DFT results

Calculations on the (11-20) surface of SnGeSeTe (R3m) (6.3 Å film) with DFT-PBE yield a computed band-gap energy of 0.5 eV.
With DFT-PBE, we obtain for a (0001)-oriented surface of K₃P (P6₃/mmc) (20.3 Å film) a computed band-gap energy of 0.2 eV.
With HSE03, we obtain for a (112̄0)-oriented surface of ordered Mg₀.₅Zn₀.₅O (P3m1) (9.8 Å film) (remark: doubtful: differences from other cells or methods may come from unequal k-meshes, smearings or other settings) a computed band-gap energy of 3.5 eV. In experiments on Mg0.5Zn0.5O (alloy), the band gap is 4.5 eV (film).
Calculations on a (010)-oriented surface of Nb₂Zr (Fmmm) (4.9 Å film) with r2SCAN+SOC yield a computed band-gap energy of 0.0 eV.
With GW (G₀W₀@PBEsol), we obtain for HfO₂ (P4₂/nmc) a computed band-gap energy of 6.1 eV. In the lab, HfO2 (P21/c) shows a band gap of 5.9 eV.
With rVV10, we obtain for rhombohedral GeSe (R3m) a computed band-gap energy of 0.5 eV. Measurements on GeSe (orthorhombic, Pnma) find a band gap of 1.1 eV (indirect).
With DFT-PBE, we obtain for Co₃Fe₃NiPd₂ (P31m) a computed band-gap energy of 0.0 eV.
Calculations on a (112̄0)-oriented surface of CuPt-type In₀.₅Ga₀.₅As (6.2 Å film) with DFT (r2SCAN) yield a computed band-gap energy of 0.6 eV. Experiment gives bulk In0.5Ga0.5As (alloy, F-43m) a band gap of 0.81 eV.
With DFT (r2SCAN), we obtain for a (100)-oriented surface of ordered Ta₀.₅Nb₀.₅Ru (P2/m) (9.0 Å film) a computed band-gap energy of 0.0 eV.
With DFT (r2SCAN), we obtain for GeNbSiTi (Cm) a computed band-gap energy of 0.0 eV.
Calculations on hexagonal LiO (P63/mmc) with HSE06@PBE yield a computed band-gap energy of 4.2 eV. Measurements on it find an optical gap of 3.0 eV (powder, 295 K, UV/Vis diffuse reflectance).
With hybrid DFT (HSE06), we obtain for a (112̄0)-oriented surface of SeSn₃Te₂ (P3̄m1) (8.9 Å film) a computed band-gap energy of 1.0 eV.
Calculations on Co₂GeLaSi (I4mm) with DFT-PBE yield a computed band-gap energy of 0.0 eV.
Calculations on CoNiO₆Ti₂ (R3) with DFT (r2SCAN) (remark: not the ground state) yield a computed band-gap energy of 1.3 eV.
With DFT-PBEsol, we obtain for a (0001)-oriented surface of Mo₃Sn (P6₃/mmc) (9.3 Å film) a computed band-gap energy of 0.0 eV.
With DFT-PBEsol, we obtain for As₃Ga₂In₂Sb (Cm) a computed band-gap energy of 0.0 eV.